{"compound": "GeBiSbTe4", "system": "sheet, +1% biaxial strain in its plane", "method": "WC", "remark": "doubtful", "ionization potential [eV]": 4.74}
{"compound": "ordered Zr₀.₅Ti₀.₅Se₂", "space_group": "I4̄m2, no. 119", "method": "LDA", "atomic volume [Å^3/atom]": 22.7, "expt.": "Zr0.5Ti0.5Se2 (P2/m): volume = 23.13 Å³/atom (diffraction)"}
{"compound": "ordered BaZr₀.₅Ti₀.₅O₃", "space_group": "Pmm2, no. 25", "method": "r2SCAN+D3(BJ)-ATM", "atomic volume [Å^3/atom]": 13.9}
{"compound": "BaO₆PbSn₂", "space_group": "I4̄2m, no. 121", "system": "-3% isotropic strain within the (001) plane", "method": "SevenNet-0 (machine-learned potential)", "energy relative to the unstrained structure [meV/atom]": 21.04, "average in-plane stress (σ_xx + σ_yy)/2 (tensile > 0) [GPa]": -7.867}
{"compound": "L10 AgAu", "system": "uniaxial strain ε = +1.5% along [100]", "method": "PBE", "unit-cell edge length c [Å]": 4.168, "theoretical density [g cm⁻³]": 14.16, "nearest-neighbor distance averaged over all atoms [Å]": 2.903, "shortest Au nearest-neighbour distance [Å]": 2.903, "first-shell Au bond distance (max.) [Å]": 2.953, "strain averaged over the two transverse directions [%]": -0.607}
{"compound": "Bi₂STe₂", "system": "sheet", "method": "HSE03", "remark": "doubtful", "ionization potential [eV]": 6.49}
{"compound": "rock-salt gallium antimonide", "method": "r2SCAN", "DOS near E_F (about ±0.2 eV) [states/eV per atom]": 0.551, "Fermi-surface average of v_F [10⁵ m/s]": 11.65}
{"compound": "Al₃AsP₂", "space_group": "P3m1, no. 156", "method": "LDA", "effective mass of electrons [m_0]": 0.32}
{"compound": "Mg2ZnO3", "space_group": "P-3m1", "system": "+3% uniaxial strain along [0001]", "method": "PBE", "static ε_r": 17.2}
{"compound": "Mn3Co3Sn2", "space_group": "Amm2", "system": "-3% biaxial strain in the (001) plane", "method": "PBE", "magnetization M [Bohr magnetons per atom]": 1.26}
{"compound": "rock-salt ZrN", "space_group": "Fm-3m", "system": "at 10 GPa", "method": "LDA", "stiffness matrix element C44 [GPa]": 132.4, "Poisson's ratio (Voigt–Reuss–Hill average)": 0.263, "polycrystalline P-wave velocity [km s⁻¹]": 8.562, "v_t (polycrystal) [km s⁻¹]": 4.856, "elastic Debye temperature θ_D [K]": 718.3, "expt.": "ZrN (Fm-3m) at ambient pressure: Poisson's ratio = 0.25, Debye temperature = 515 K (calorimetric); ZrN (rock salt, Fm-3m) at ambient pressure: C44 = 138 GPa"}
{"compound": "Nb2CS MAX phase", "space_group": "P63/mmc", "method": "r2SCAN", "atomic volume [Å^3/atom]": 13.8}
{"compound": "CuIn₂O₆Sn", "space_group": "P6̄m2, no. 187", "method": "PBE", "atomic volume [Å^3/atom]": 13.0}
{"compound": "FeNiB", "space_group": "Ima2", "system": "+3.6% biaxial strain in the (001) plane, other dimensions held", "method": "PBEsol", "nearest-neighbor distance averaged over all atoms [Å]": 2.149, "shortest Fe nearest-neighbour distance [Å]": 2.164, "first-shell Fe bond distance (max.) [Å]": 2.804}
{"compound": "HfO2", "space_group": "Pca21", "method": "PBEsol", "effective mass of electrons [m_0]": 1.84}
{"compound": "orthorhombic magnesium silicon nitride", "method": "GLLB-SC", "harmonic average of the effective mass of holes over crystal directions [m_0]": 1.521}
{"compound": "ordered W₀.₅Mo₀.₅Se₀.₂₅S₁.₇₅", "space_group": "Cm, no. 8", "system": "+3% isotropic strain within the (100) plane", "method": "PBE+D3(BJ)", "atomic volume [Å^3/atom]": 18.5}
{"compound": "Sr2YNbO6", "space_group": "P4/mmm", "method": "PBEsol", "remark": "doubtful: the gap is so narrow that the bands may be inverted", "harmonic average of the effective mass of holes over crystal directions [m_0]": 0.682}
{"compound": "ordered Hf₀.₅Zr₀.₅O₂", "space_group": "P4̄m2, no. 115", "method": "LDA", "static ε_r": 46.3, "expt.": "Hf0.5Zr0.5O2 (alloy, Pca21): static permittivity = 36 (10 nm film, 1 kHz, zero bias, oxygen-rich (10 s ozone dose), ferroelectric, small-signal capacitance)"}
{"compound": "ordered Ba₀.₅Sr₀.₅TiO₃", "space_group": "P4/mmm, no. 123", "system": "P4/mmm ordering, 67% unlike pairs", "method": "PBEsol", "atomic volume [Å^3/atom]": 12.1}
{"compound": "CuLaO₄Sr", "space_group": "Cmmm, no. 65", "method": "r2SCAN", "E_form [eV atom⁻¹]": -2.52}
{"compound": "ZnTe", "space_group": "P63mc", "system": "+1% biaxial strain in the (0001) plane", "method": "HSE06@PBE", "calculated lowest direct band-gap energy E_dir [eV]": 2.085, "expt.": "unstrained ZnTe (F-43m): band gap = 2.26 eV (298 K)"}
{"compound": "thallium carbonate (Tl₂CO₃)", "space_group": "C2/m, no. 12", "system": "+3% isotropic strain within the (010) plane", "method": "r2SCAN", "remark": "doubtful", "harmonic average of the effective mass of holes over crystal directions [m_0]": 2.228}
{"compound": "ZrGeO4", "space_group": "I-4m2", "system": "+1.5% biaxial strain in the (110) plane", "method": "PBE", "calculated band gap E_g [eV]": 2.49}
{"compound": "AlV₂", "space_group": "P4₂/mnm, no. 136", "system": "-1.2% isotropic strain within the (001) plane", "method": "PBE", "atomic volume [Å^3/atom]": 13.8}
{"compound": "Bi₂SSe₂", "system": "sheet", "method": "PBEsol", "ionization potential [eV]": 5.95}
{"compound": "LiV2O4", "space_group": "Fd-3m", "system": "+1.5% biaxial strain in the (001) plane", "method": "LDA", "magnetization M [Bohr magnetons per atom]": 0.28}
{"compound": "indium suboxide (In₂O)", "space_group": "Pn3̄m, no. 224", "method": "PBE+D3(BJ)", "calculated band gap E_g [eV]": 0.00}
{"compound": "C54 TiSi2", "space_group": "Fddd", "system": "+0.75% biaxial strain in the (001) plane", "method": "PBE", "a [Å]": 4.838, "unit-cell parameter b [Å]": 8.324, "unit-cell edge length c [Å]": 8.547, "theoretical density [g cm⁻³]": 4.015, "nearest-neighbor distance averaged over all atoms [Å]": 2.544, "shortest Ti nearest-neighbour distance [Å]": 2.560, "expt.": "TiSi2 (Fddd): a = 4.8, b = 8.27, c = 8.55 Å (quoted from Rosenkranz and Frommeyer, on the paper's own axes); unstrained TiSi2 (Fddd): density = 4.043 g/cm³"}
{"compound": "C14 Mn₂Zr", "space_group": "P6₃/mmc, no. 194", "method": "RPBE", "DOS near E_F (about ±0.4 eV) [states/eV per atom]": 1.173, "DOS spin polarization near E_F [%]": 20.27, "largest atomic spin magnetic moment [Bohr magnetons]": 1.812}
{"compound": "Bi₂Cd₂O₇", "space_group": "Fd3̄m, no. 227", "method": "PBE", "DOS near E_F (about ±0.4 eV) [states/eV per atom]": 0.120}
{"compound": "ordered Mg₀.₂₅Zn₀.₇₅O", "space_group": "Cm, no. 8", "system": "pressurized to 7.5 GPa", "method": "LDA", "calculated lowest direct band-gap energy E_dir [eV]": 1.666, "expt.": "Mg0.25Zn0.75O (alloy, P63mc): band gap = 3.83 eV (film, optical absorption)"}